compound	symmetry	case	theory	remark	result	measured
Pb2ZrSnO6	R3m	P = 7.5 GPa	revPBE	-	calculated band gap 3.01 eV	-
ScAgS2	R3m	-	HSE06	-	calculated smallest direct gap 3.065 eV	-
K2PdC2	P-3m1	-1.5% (10-10) biaxial strain	PBE	-	volume 24.4 Å³ per atom	-
8H-ZnS	P63mc	-1% biaxial strain in the (10-10) plane	Stillinger-Weber (force field)	-	energy relative to the unstrained cell 1.317 meV/atom; mean in-plane stress, positive in tension -1.111 GPa	-
Co4C2AsCl	P-6m2	P = 8 GPa	r2SCAN	-	lattice constant a 2.974 Å; lattice constant c 10.82 Å; density 7.412 g/cm³; mean distance to the nearest neighbour 2.068 Å; shortest distance from C to its first shell of neighbours 1.894 Å; longest distance from C to its first shell of neighbours 1.995 Å	-
PtCuAl2	P-3m1	-	PET-OMAD-S (machine-learned potential)	without LO-TO splitting	top optical phonon 269 cm⁻¹	-
SnBiInTe4	-	2D sheet	PBE	doubtful	electron affinity 4.52 eV	-
Ta2Nb3C5	P-6m2	-	PBEsol	-	density of states within about 0.2 eV of the Fermi level 0.791 states/eV per atom	-
InS	P63/mmc	-	SevenNet-0+D3(BJ) (machine-learned potential)	without LO-TO splitting	top optical phonon 307 cm⁻¹	InS (Pnnm): highest zone-centre phonon = 317.6 cm⁻¹ (single crystal, 300 K, Raman scattering)
Mg3Sb2	P-3m1	-	LAK	doubtful: it includes the strain energy of another functional's geometry	energy of formation -0.31 eV per atom	formation enthalpy = -68.1 kcal/mol
FeCuPdNi	Pmm2	-	PBE	-	calculated band gap 0.00 eV	-
Ti2N2O	Cmc21	-	mBJ	-	calculated band gap 2.75 eV	-